* potassium silver zinc fluoride (KAgZnF₄) (I4mm): HSE06 net magnetic moment 0.00 μB per atom
* BaFe<sub>2</sub>Se<sub>3</sub> (Amm2): r2SCAN+rVV10 density 5.44 g/cm³, energy above competing phases -31 meV/atom, cohesive energy 4.45 eV/atom
* BaH<sub>6</sub>MnRu (Cc): r2SCAN net magnetic moment 0.00 μB per atom
* LiPSr (P-6m2): r2SCANh calculated least direct gap 1.96 eV, density 3.10 g/cm³, energy above competing phases 91 meV/atom
* BaLu2F8 (C2/m): DD-r2SCANH with spin-orbit coupling excess of the least direct gap over the band gap by DD-r2SCANH 0.11 eV
* Cl<sub>6</sub>CoK<sub>2</sub>Na (R-3): r2SCAN+rVV10 volume 23.4 Å³ per atom
* F<sub>8</sub>GePb (C2/m): r2SCAN calculated band gap 3.30 eV
* F<sub>6</sub>Mn<sub>2</sub>V (C2/m): r2SCAN+U density 4.24 g/cm³, energy above competing phases 23 meV/atom
* CdHg<sub>2</sub>Te<sub>4</sub>Tl<sub>2</sub> (Cc): PBEsol volume 31.4 Å³ per atom
* Ca<sub>2</sub>MoO<sub>6</sub>Sr (R3), treated as non-magnetic: r2SCAN calculated band gap 2.85 eV
* Fe<sub>3</sub>Y (R-3m): r2SCAN largest atomic moment 2.69 μB, magnetisation 1.20 T, size of the spin polarisation at Fermi level 47 %, lead of parallel spins over the best other order 78 meV per magnetic atom [observed: ordered moment 1.77 μB (polycrystal, for Fe, 2 K, mean over Fe sites), saturation moment per atom 1.31 μB]
* Mo5RuH5 (P3m1): r2SCAN bulk modulus 277 GPa